compound & symmetry & system & measured & theory & remark & result \\
\hline
ordered Si0.5Ge0.5 & R-3m, no. 166 & - & - & GFN1-xTB (tight binding) & - & cell volume per atom 23.0 Å^3/atom \\
HfO4Si & P2, no. 3 & - & HfO4Si (zircon type (hafnon), I41/amd): density 6.97 g/cm³ (synthetic) & PBEsol & - & density 4.036 g/cc; average nearest-neighbor distance ⟨d_NN⟩ 1.708 angstrom; a 5.704 angstrom; unit cell dimension b 6.165 angstrom; cell parameter along the c axis 9.503 angstrom; conventional unit-cell parameter β 91.93 ° \\
ZrNiSi2 & P4/mmm & - & - & LDA & - & average DOS within approximately ±0.2 eV of the Fermi level 0.471 states/eV per atom; Fermi-surface average of v_F 4.791 10⁵ m/s \\
hexagonal perovskite Cl3CsMg & - & +0.5% biaxial strain in the (0001) plane & - & PBE & - & harmonic mean of the directional hole effective masses 2.394 m_0; energy relative to the unstrained structure 0.017 meV/atom; average in-plane stress (tensile positive) 0.146 GPa \\
Hf6CO & P312 & - & - & MACE-MPA-0 (machine-learned potential) & - & wavenumber of the lowest-lying optical phonon at the Brillouin zone centre (negative if imaginary) 59.90 1/cm \\
Ta2IrCo5 & Amm2 & -1.2% biaxial strain in the (010) plane & - & PBEsol & - & maximum first-shell bond length around tantalum 2.656 angstrom; strain perpendicular to the (010) plane 1.000 % \\
B4C2Sn & R3m & - & - & rev-vdW-DF2 & - & cell volume per atom 9.4 Å^3/atom \\
AlCu2Ni & R-3m, no. 166 & +0.75% uniaxial strain along [0001] & - & MACE-MPA-0 (machine-learned potential) & - & energy relative to the unstrained structure 0.424 meV/atom; uniaxial normal stress (compression negative) 1.448 GPa \\
ordered Sn0.5Ge0.5O2 & P321, no. 150 & at 2 GPa & - & r2SCAN & - & cell volume per atom 19.4 Å^3/atom \\
Mg2PbBiBr3 & P4/mmm & - & - & LDA & - & computed electronic band gap 0.00 eV \\
ordered BaHfSe1.5Te1.5 & P-6m2, no. 187 & - & - & r2SCAN & - & average DOS within approximately ±0.2 eV of the Fermi level 0.177 states/eV per atom \\
GeO8Si2Zr & C2/m, no. 12 & at 2 GPa & - & AM05 & - & harmonic mean of the directional hole effective masses 1.490 m_0 \\
N2WZr & P-3m1, no. 164 & - & - & MACE-MPA-0 (machine-learned potential) & - & G_Hill 107.9 GPa; Young's modulus (Voigt–Reuss–Hill average) 287.8 GPa; stiffness matrix element C11 396.1 GPa; stiffness matrix element C12 190.9 GPa; stiffness matrix element C13 236.7 GPa; stiffness matrix element C33 500.6 GPa \\
CoGe & Pm-3m, no. 221 & spins alternating (001) planes & - & r2SCAN & doubtful: it includes the strain energy of another functional's geometry & energy relative to the ferromagnetically initialized state 73.13 meV per Co atom \\
NbRu2Ti & P4/mmm, no. 123 & -0.75% uniaxial strain along [110] & - & PBEsol & - & a 3.048 angstrom; cell parameter along the c axis 6.328 angstrom; density 9.683 g/cc; average nearest-neighbor distance ⟨d_NN⟩ 2.639 angstrom; shortest Nb–neighbor distance in the first coordination shell 2.720 angstrom; maximum first-shell bond length around niobium 3.164 angstrom \\
IrSi4Ti3 & Pm, no. 6 & -3% uniaxial strain along [001] & - & PBEsol & - & maximum first-shell bond length around silicon 2.699 angstrom; mean ε_trans 0.984 % \\
TiAl2 & Cmmm & -3.6% biaxial strain in the (001) plane & unstrained TiAl2 (Cmmm): volume 16.09 Å³/atom (diffraction) & PET-OMAD-S (machine-learned potential) & - & cell volume per atom 14.8 Å^3/atom \\
CuOScSe & Pmm2, no. 25 & on the lattice of ScCuOTe & - & MACE-MPA-0 (machine-learned potential) & doubtful: it relaxed to a cell whose proportions differ from the given one's by over 8% & wavenumber of the lowest-lying optical phonon at the Brillouin zone centre (negative if imaginary) 71.55 1/cm \\
AgAlS2 & R3m, no. 160 & - & - & r2SCAN & doubtful: it includes the strain energy of another functional's geometry & ΔE relative to I-42d 89.83 meV/atom \\
In2N5Sc2Y & Immm, no. 71 & +1.6% biaxial strain in the (001) plane & - & MACE-MPA-0+D3(BJ) (machine-learned potential) & - & energy relative to the unstrained structure 8.048 meV/atom; average in-plane stress (tensile positive) 6.354 GPa \\
anatase-type O2Zr & - & +1.5% uniaxial strain along [001] & unstrained O2Zr (P21/c): band gap 5.5 eV & HSE06@PBE & - & computed electronic band gap 5.97 eV \\
ordered W0.5Mo0.5SeTe & P3m1, no. 156 & - & - & HSE06@PBE & - & computed electronic band gap 1.00 eV \\
AsClHg2 & R3m, no. 160 & - & - & PET-MAD-S 1.6 (machine-learned potential) & - & cell volume per atom 30.4 Å^3/atom \\
Al2PAs & P-4m2 & - & - & PBE+D3(BJ) & - & computed electronic band gap 1.25 eV \\
ordered WSe1.5S0.5 & - & two-dimensional crystal, +0.5% biaxial strain in its plane & - & PBEsol & doubtful & ionization potential (IP) 5.45 eV \\
CaH2 & P42/mnm & - & CaH2 (Pnma): formation enthalpy -181.5 kJ/mol (single crystal, 298 K) & PW91 & doubtful: it includes the strain energy of another functional's geometry & formation energy -0.48 eV atom⁻¹ \\
Al2AsN & P3m1, no. 156 & on the lattice of Al2NP & - & PBE & - & N(E_F) 0.111 states/eV per atom \\
AgAuCu2 & Pmm2, no. 25 & -0.5% biaxial strain in the (001) plane & - & PBE+D3 & - & computed electronic band gap 0.00 eV \\
PbS2Se2Sn3 & - & two-dimensional crystal, -1.5% biaxial strain in its plane & - & PBE & doubtful & EA 3.23 eV \\
ordered Cd0.5Hg0.5Se0.5Te0.5 & R3m, no. 160 & - & - & PBE & - & cell volume per atom 33.3 Å^3/atom \\
CaF2-type NiSi2 & - & - & - & PBE & - & bulk modulus K 139 GPa \\
Br2Fe2O5Sr3 & I4/mmm, no. 139 & +2.25% uniaxial strain along [001], other dimensions held & - & PBE+D3(BJ) & - & magnetic moment per atom 0.65 μB per atom \\